Computed values

Compound; Symmetry; System; Theory; Remark; Result; expt.
In₂PN; P4/mmm, tetragonal; -; GGA-PBE; -; average volume per atom 17.4 Å³/atom; -
MoSSe; P6̄m2, hexagonal; -; GGA-PBEsol; doubtful: it includes the strain energy of another functional's geometry; heat of formation -0.84 eV per atom; -
MnFeNi; Imm2, orthorhombic; biaxially strained by +2.4% in the (001) plane; GGA-PBEsol; doubtful; calculated energy band gap 0.00 eV; -
SrCeNiO₄; I4mm, tetragonal; -; rVV10; -; calculated energy band gap 0.00 eV; -
GaAlAsSb; R3m, rhombohedral; biaxially strained by -2% in the (101̄0) plane; GGA-PBE; -; average volume per atom 26.2 Å³/atom; -
ordered Ba₀.₅Ca₀.₅O; P4/mmm, tetragonal; fixed BaSrO₂ cell; WC; -; calculated minimum direct band gap 2.340 eV; -
Co₃PtSi₄; R3, rhombohedral; +1% [0001] uniaxial strain; GGA-PBEsol; -; density of states within about 0.2 eV of the Fermi energy 0.442 states/eV per atom; -
SnPt₂S₆; P3̄1m, trigonal; biaxially strained by +1% in the (0001) plane; DFT-LDA; -; CBM effective mass 0.68 m₀; -
RhMn; Pm-3m; -; SCAN; not the ground state; "density of states within about 0.4 eV of the Fermi energy 0.931 states/eV per atom; maximum spin magnetic moment on a single atom 3.922 μB"; RhMn (tetragonal CuAu (L1_0) type, P4/mmm): ordered moment = 2.3 μB (for Mn, 77 K, neutron diffraction)
NiS; Fm3̄m, cubic; +4.5% [111] uniaxial strain, lateral dimensions fixed; PET-OMat-S (machine-learned potential); -; "strain-induced change in total energy 11.36 meV/atom; σ (uniaxial, tension positive) 6.234 GPa"; -
ice VIII (H2O); I41/amd; +5.4% shear strain between [110] and [001]; SevenNet-0+D3(BJ) (machine-learned potential); -; "strain-induced change in total energy 0.587 meV/atom; shearing stress (τ) 0.615 GPa"; -
AgHg₂GaS₄; Pmn2₁, orthorhombic; -; SCAN; -; calculated minimum direct band gap 0.456 eV; -
Al₂O₃; C2/c, monoclinic; -; GGA-PBEsol; -; εs 6.6; Al2O3 (R-3c): static permittivity = 9 (ceramic, 95% density)
rock-salt GaTe; -; -; rev-vdW-DF2; -; "crystallographic density Dx 6.434 g/cc; average distance from each atom to its closest neighbor 2.942 angstrom; unit-cell parameter a 5.884 angstrom; shortest interatomic distance involving Ga 2.942 angstrom"; GaTe (monoclinic, C2/m): density = 5.44 g/cm³
Pb₂TiSnO₆; I4mm, tetragonal; (001) in-plane biaxial strain of +1.5%, no out-of-plane cell relaxation; GGA-PBE; -; "direction-averaged hole mass mh (harmonic mean) 0.794 m₀; strain-induced change in total energy 4.453 meV/atom; mean in-plane stress σ∥ (positive = tensile) 3.442 GPa"; -
Mn4InO8; P63mc; -; PBE+U; -; heat of formation -1.91 eV per atom; -
fcc Fe; Fm-3m; -; DFT-LDA; "not the ground state; doubtful"; average volume per atom 9.6 Å³/atom; volume = 11.89 Å³/atom (diffraction)
Ba₂Pd₄PAs₃; P4mm, tetragonal; biaxially strained by +2% in the (110) plane; PET-OMat-S (machine-learned potential); -; average volume per atom 22.9 Å³/atom; -
Pb₂AlNbO₆; P4/mmm, tetragonal; -; HSE06@PBE; -; calculated minimum direct band gap 2.279 eV; -
TlSbO₂; P4mm, tetragonal; (001) in-plane biaxial strain of -2.25%, no out-of-plane cell relaxation; PBE+D3(BJ); -; "strain-induced change in total energy 11.79 meV/atom; mean in-plane stress σ∥ (positive = tensile) -4.467 GPa"; -
GaS; P6̄m2, hexagonal; biaxially strained by +3% in the (0001) plane; PBE+D3(BJ); -; lowest optical phonon frequency at Γ (imaginary shown as negative) 23.93 cm⁻¹; -
NiAs-type PtPb; -; -; r²SCAN; -; average volume per atom 22.4 Å³/atom; volume = 21.49 Å³/atom (diffraction)
InGaO₃; Cm, monoclinic; -2% [010] uniaxial strain; GGA-PBE; doubtful; direction-averaged hole mass mh (harmonic mean) 1.934 m₀; -
CdBr₂; -; two-dimensional crystal; rSCAN; -; ionization potential (IP) 7.67 eV; -